Computed values

compound  space group  case  theory  calculated band gap [eV]  expt.
Zn2NBr  Pna21  -  HSE06  3.35  band gap = 3.28 eV
β-gallium(II) selenide  P6_3/mmc, #194  -  HSE06+D3  1.76  band gap = 2.09 eV (hexagonal)
InSbO4 (indium antimonate)  P2_12_12, #18  -  HSE06  2.44  -
Lu2BeO4  Pnma, #62  -  r2SCAN  4.16  -
YAlO3 (yttrium orthoaluminate)  R-3c, #167  -  GW (G₀W₀@r²SCAN)  7.70  -
Cs2LiAlCl6  P-3m1  -  HSE06  6.23  -
ZnP2H4  I-42d  -  HSE06  4.34  -
Ca3Y2O6  C2/m  -  r2SCAN  4.46  -
BeW2S7  C2, #5  -  r²SCAN+rVV10  1.60  -
Li3AgCl4  Cm, #8  -  r2SCAN  3.85  -
LuAgPb  P-62m, #189  -  r2SCAN  0.00  -
LuSI  Pmmn, #59  -  r²SCAN+rVV10  2.83  -
Tl2ZrF6  P-3m1, #164  -  r2SCAN  5.40  -
Rh4P3Te5  R3, #146  -  r2SCAN  0.00  -
CaSbO2I  P2_1/m, #11  -  DD-r²SCANH with spin-orbit coupling  4.07  -
Sc2In2Ti3N4  R-3m, #166  -  r2SCAN  0.00  -
RhTe  P63/mmc  -  r²SCAN+rVV10  0.00  -
IrTaO4  P2/c, #13  -  r2SCAN  0.84  -
KTaO3  Pm-3m  -  G0W0 with spin-orbit coupling  3.75  band gap = 3.4 eV
RbOH  Pnma  -  r2SCAN  3.99  -
ScSe3  P2_1/m, #11  -  vdW-DF-cx  0.00  -
ScNi  Pnma, #62  spin-paired calculation  r2SCAN  0.00  -
Zn2CO4  Pnma, #62  -  r2SCAN  3.63  -
Li2PdO2  Immm, #71  -  HSE06  3.20  -